[MACE-MPA-0 (machine-learned potential)] orthorhombic FeCoPdNi (Pmmm): formation energy = -0.01 eV/atom
[LDA] YVAl6 (I4mm) (remark: doubtful: it includes the strain energy of another functional's geometry): formation energy = -0.29 eV/atom
[PBE] trigonal In6SbP3As2 (P3m1): formation energy = -0.19 eV/atom
[PBEsol] monoclinic Zr2Ti3MoN6 (Cm): formation energy = -1.67 eV/atom
[PBEsol] orthorhombic Cs3Rb3Cl3I2Br (Cmm2): formation energy = -1.84 eV/atom
[PBE+D3] tetragonal SnSiO4 (I4_1/a) (remark: doubtful: it includes the strain energy of another functional's geometry): formation energy = -2.04 eV/atom
[PET-OMAD-S (machine-learned potential)] tetragonal In3Sn (I4/mmm): formation energy = 0.00 eV/atom
[PBEsol] rhombohedral CrZnTe2 (R-3m) (remark: not the ground state): formation energy = -0.03 eV/atom
[MACE-MPA-0 (machine-learned potential)] RuIr3O8 (C2/m): formation energy = -1.00 eV/atom
[LDA] Ge4Si (C2/m) (remark: doubtful: it includes the strain energy of another functional's geometry): formation energy = 0.02 eV/atom
[MACE-MPA-0 (machine-learned potential)] sulvanite-type Cu3TaSe4: formation energy = -0.53 eV/atom
[RPBE] cubic Nb4AlTe8 (F-43m) (remark: doubtful: it includes the strain energy of another functional's geometry): formation energy = -0.44 eV/atom
[MACE-MPA-0 (machine-learned potential)] ScCl3, free-standing 2D crystal: formation energy = -2.25 eV/atom
[PBE] monoclinic CoCu (C2/m): formation energy = 0.15 eV/atom
[r2SCAN] HfPtSi2 (Pmc21) (remark: doubtful: it includes the strain energy of another functional's geometry): formation energy = -0.56 eV/atom
[SCAN] SrCaPd2In (Cc) (remark: doubtful: it includes the strain energy of another functional's geometry): formation energy = -0.78 eV/atom
[PET-OMat-S (machine-learned potential)] orthorhombic BaSi (Cmcm): formation energy = -0.43 eV/atom; vs experiment: formation enthalpy -100.2 kJ/mol (powder, Knudsen effusion vapour pressures)
[r2SCAN+D3(BJ)] defect chalcopyrite ZnGa2Te4 (remark: doubtful: it includes the strain energy of another functional's geometry): formation energy = -0.45 eV/atom
[PBEsol] 3R-NbS2 (remark: doubtful: it includes the strain energy of another functional's geometry): formation energy = -1.14 eV/atom; vs experiment: NbS2 (phase not stated): formation enthalpy -356 kJ/mol (298.15 K)
[PBEsol] rhombohedral SnGeSTe (R3m): formation energy = -0.27 eV/atom
[r2SCAN+rVV10] Hf2Se3Te (P-3m1) (remark: doubtful: it includes the strain energy of another functional's geometry): formation energy = -1.39 eV/atom
[SevenNet-0 (machine-learned potential)] B27 FeB: formation energy = -0.45 eV/atom; vs experiment: formation enthalpy -71.2 kJ/mol (powder, 298 K)
[PW91] orthorhombic YAlIn2N4 (Cmmm): formation energy = -0.71 eV/atom
[PBE+D3(BJ)] monoclinic TaVO5 (P2_1/m): formation energy = -2.50 eV/atom
[r2SCAN] In6P4SbAs (C2) (remark: doubtful: it includes the strain energy of another functional's geometry): formation energy = -0.32 eV/atom
[PET-OMAD-S+D3(BJ) (machine-learned potential)] In9Al2GaTe3Se9 (P31m): formation energy = -0.38 eV/atom
[PBEsol] monoclinic Mo2RuIrO8 (P2/m): formation energy = -1.51 eV/atom
[PBEsol] rhombohedral FePt (R-3m): formation energy = -0.11 eV/atom; vs experiment: FePt (P4/mmm): formation enthalpy -45.9 kJ/mol (give or take 0.02)
[PBE] cubic AlIn3Sb4 (P-43m): formation energy = -0.14 eV/atom
[PET-MAD-S 1.6 (machine-learned potential)] monoclinic PbCdHgSeTe2 (Cm): formation energy = -0.43 eV/atom
[PET-MAD-S 1.6+D3(BJ) (machine-learned potential)] hexagonal MoPBr (P6_3mc): formation energy = -0.36 eV/atom
[r2SCAN] Ba3Zr2SnO9 (Cmmm): formation energy = -3.23 eV/atom